Crystal	Symmetry	Functional	Result	lab value
tetragonal Sc₂GaAl₂N₅	I4̄m2	r2SCAN meta-GGA	crystal density 3.874 g/cc; average nearest-neighbor distance 1.968 angstrom; unit cell dimension a 3.249 angstrom; lattice constant c 23.03 angstrom; average Sc-site bond length (4 nearest neighbors) 2.073 angstrom	-
Cs2KAgF6	Fm-3m	r2SCAN meta-GGA	crystal density 4.477 g/cc; average nearest-neighbor distance 2.365 angstrom; unit cell dimension a 9.211 angstrom; average Ag-site bond length (6 nearest neighbors) 2.086 angstrom	a = 9.175 Å (diffraction)
orthorhombic CsRb₃Br₃I	Amm2	r2SCAN meta-GGA	crystal density 3.425 g/cc; average nearest-neighbor distance 3.500 angstrom; unit cell dimension a 5.061 angstrom; b 14.26 angstrom; lattice constant c 10.15 angstrom; mean Rb–neighbor distance (6 nearest neighbors) 3.556 angstrom	-
trigonal LiLaTe₂	P3m1	DFT (PBEsol)	crystal density 4.977 g/cc; average nearest-neighbor distance 2.857 angstrom; unit cell dimension a 4.554 angstrom; lattice constant c 7.449 angstrom; average La-site bond length (6 nearest neighbors) 3.194 angstrom	-
hexagonal HfZrSi	P6₃/mmc	r2SCAN meta-GGA	crystal density 8.904 g/cc; average nearest-neighbor distance 2.776 angstrom; unit cell dimension a 4.751 angstrom; lattice constant c 5.683 angstrom; average Si-site bond length (11 nearest neighbors) 2.950 angstrom	-
rhombohedral CrB₃	R3̄m	r2SCAN meta-GGA	crystal density 4.449 g/cc; average nearest-neighbor distance 1.825 angstrom; unit cell dimension a 5.120 angstrom; lattice constant c 8.327 angstrom; average Cr-site bond length (12 nearest neighbors) 2.200 angstrom	-
orthorhombic ditungsten nitride	Pnnm	r2SCAN meta-GGA	crystal density 17.26 g/cc; average nearest-neighbor distance 2.006 angstrom; unit cell dimension a 4.844 angstrom; b 5.244 angstrom; lattice constant c 2.891 angstrom; average W-site bond length (3 nearest neighbors) 2.116 angstrom	W2N (cubic, Fm-3m): density 17.7 g/cm³
trigonal RuIr₂Ag	P3m1	r2SCAN meta-GGA	crystal density 16.67 g/cc; average nearest-neighbor distance 2.664 angstrom; unit cell dimension a 2.735 angstrom; lattice constant c 9.123 angstrom; average Ir-site bond length (12 nearest neighbors) 2.734 angstrom	-
BaY	P-6m2	DFT (PBEsol)	crystal density 4.810 g/cc; average nearest-neighbor distance 3.784 angstrom; unit cell dimension a 3.784 angstrom; lattice constant c 6.299 angstrom; average Y-site bond length (12 nearest neighbors) 3.808 angstrom	-
tetragonal Ge₅SSe₄	I4/mmm	r2SCAN meta-GGA	crystal density 5.434 g/cc; average nearest-neighbor distance 2.730 angstrom; unit cell dimension a 3.947 angstrom; lattice constant c 27.90 angstrom; average Ge-site bond length (6 nearest neighbors) 2.791 angstrom	-
cubic Sn₃MnO	Pm3̄m	r2SCAN meta-GGA	crystal density 6.752 g/cc; average nearest-neighbor distance 2.554 angstrom; unit cell dimension a 4.718 angstrom; average Sn-site bond length (2 nearest neighbors) 2.359 angstrom	-
tetragonal Rb₂ZnGeS₄	I4̄2m	HSE06 hybrid DFT	crystal density 3.511 g/cc; average nearest-neighbor distance 2.500 angstrom; unit cell dimension a 8.039 angstrom; lattice constant c 6.398 angstrom; average S-site bond length (2 nearest neighbors) 2.324 angstrom	-
tetragonal YZrTi₂P₂	I4mm	DFT (PBEsol)	crystal density 5.475 g/cc; average nearest-neighbor distance 2.658 angstrom; unit cell dimension a 3.740 angstrom; lattice constant c 14.65 angstrom; average Y-site bond length (5 nearest neighbors) 2.785 angstrom	-
rhombohedral Lu₂PbI₂	R3̄m	r²SCAN+D3(BJ)	crystal density 7.963 g/cc; average nearest-neighbor distance 3.039 angstrom; unit cell dimension a 4.314 angstrom; lattice constant c 31.47 angstrom; average I-site bond length (3 nearest neighbors) 3.127 angstrom	-
tetragonal Lu₂AgO₂	I4/mmm	r2SCAN meta-GGA	crystal density 9.640 g/cc; average nearest-neighbor distance 2.400 angstrom; mean Lu–neighbor distance (4 nearest neighbors) 2.183 angstrom	-
triclinic Ca₂Al₄Se₃S₅	P1	r2SCAN meta-GGA	crystal density 2.975 g/cc; average nearest-neighbor distance 2.394 angstrom; unit cell dimension a 6.016 angstrom; b 6.040 angstrom; lattice constant c 10.37 angstrom; mean Se–neighbor distance (2 nearest neighbors) 2.393 angstrom	-